{"compound": "CaRh2GaGe", "space_group": "I4mm", "method": "DFT-PBEsol", "elastic stiffness constant C33 [GPa]": 163.6, "elastic stiffness constant C44 [GPa]": 46.89, "intraband plasma frequency ω_p (isotropic average) [eV]": 4.480, "in-plane Drude plasma frequency [eV]": 4.038, "ħω_p,c [eV]": 5.254, "direction-averaged resistivity scaling figure of merit (ρ_0λ) [10⁻¹⁶ Ω m²]": 14.63}
{"compound": "NbMoVCrC2", "space_group": "P4mm", "method": "HSEsol", "calculated band gap E_g [eV]": 0.00}
{"compound": "SnGeSi", "space_group": "C2/m", "system": "-0.8% biaxial strain in the (100) plane", "method": "PET-OMAD-S (machine-learned potential)", "lowest optical phonon frequency at Γ (imaginary shown as negative) [cm^-1]": 50.66}
{"compound": "Be4Zn2S3Se3", "space_group": "P3m1", "method": "DFT-PBEsol", "directionally averaged hole effective mass (harmonic mean) [m_e]": 0.453, "G_H [GPa]": 44.98, "Young's modulus (Voigt–Reuss–Hill average) [GPa]": 113.7, "elastic stiffness constant C11 [GPa]": 139.4, "elastic stiffness constant C12 [GPa]": 51.12}
{"compound": "BaRh2Sb2", "space_group": "I4/mmm", "method": "PBEsol+DMFT", "largest long-lived d-shell local moment in the paramagnetic state [μB]": 0.086, "maximum instantaneous local moment of a d shell [μB]": 1.172, "m*/m_band": 1.088}
{"compound": "AlB2PAs2", "space_group": "Imm2", "method": "DFT-PBEsol", "remark": "without LO-TO splitting", "highest phonon wavenumber at q = 0 (without LO–TO splitting) [cm^-1]": 711}
{"compound": "KSbS2", "space_group": "C2/c", "system": "+1.5% uniaxial strain along [010]", "experiment": "unstrained KSbS2 (C2/c): band gap 1.67 eV (polycrystal, 300 K, database entry flagged as not calculated)", "method": "B1WC", "calculated band gap E_g [eV]": 2.42}
{"compound": "SrCuSn", "space_group": "P4/nmm", "method": "DFT-PBEsol", "formation energy per atom [eV atom⁻¹]": -0.44}
{"compound": "Li6H5F", "space_group": "C2/m", "method": "DFT (LDA)", "compression modulus [GPa]": 46}
{"compound": "ScGaAl2N4", "space_group": "Pm", "system": "under an applied pressure of 8 GPa", "method": "DFT-r2SCAN", "maximum first-shell bond length around gallium [Å]": 1.969, "dilatation ΔV/V [%]": -3.954}
{"compound": "SrBi2ZrO6", "space_group": "R-3", "method": "DFT-r2SCAN", "average volume per atom [Å3/atom]": 16.4}
{"compound": "Y2LuAlS6", "space_group": "R3", "method": "r²SCAN+D3(BJ)", "static k value": 15.7}